SevenNet-l3i5+D3(BJ) (machine-learned potential) gives CaClI [C2/m, No. 12] (+3% uniaxial strain along [001]) a lowest optical-branch frequency at the BZ center (negative for an imaginary mode) of 37.49 cm-1. DFT (PBEsol) gives MoO3 [Pbcm] a volume per atom of 14.0 Å^3/atom. Experimentally, MoO3 (Pnma) has a volume of 12.69 Å³/atom (diffraction). hybrid DFT (HSE06) gives Bi₃Hf₂Cu [P4̄m2, No. 115] a compression modulus of 88 GPa. DFT-LDA predicts that BaCa2P2 [P-3m1] (+3% uniaxial strain along [11-20]) has a volume per atom of 29.3 Å^3/atom. hybrid DFT (HSE06) predicts that IrSrO₆I [P312, No. 149] (remark: without LO-TO splitting) has a highest phonon wavenumber at q = 0 (without LO–TO splitting) of 693 cm-1. SG4 gives Ag₄Pt₃Pd₂ [Fmm2, No. 42] a D(E) averaged from about 0.4 eV below to about 0.4 eV above E_F of 0.780 states/eV per atom and an energy relative to the composition-weighted average of Pd₅Ag₄ and Pt₅Ag₄ in their I4/mmm forms of 3.991 meV/atom. DFT (PBEsol) predicts that Cd₂Mg₂KAs₃ [R3̄m, No. 166] (remark: doubtful: the gap is so narrow that the bands may be crossed or inverted) has a calculated energy band gap of 0.13 eV. PET-OMat-S+D3(BJ) (machine-learned potential) predicts that CuAuK₂Se₂ [C2/m, No. 12] has an E_f of -0.65 eV atom⁻¹.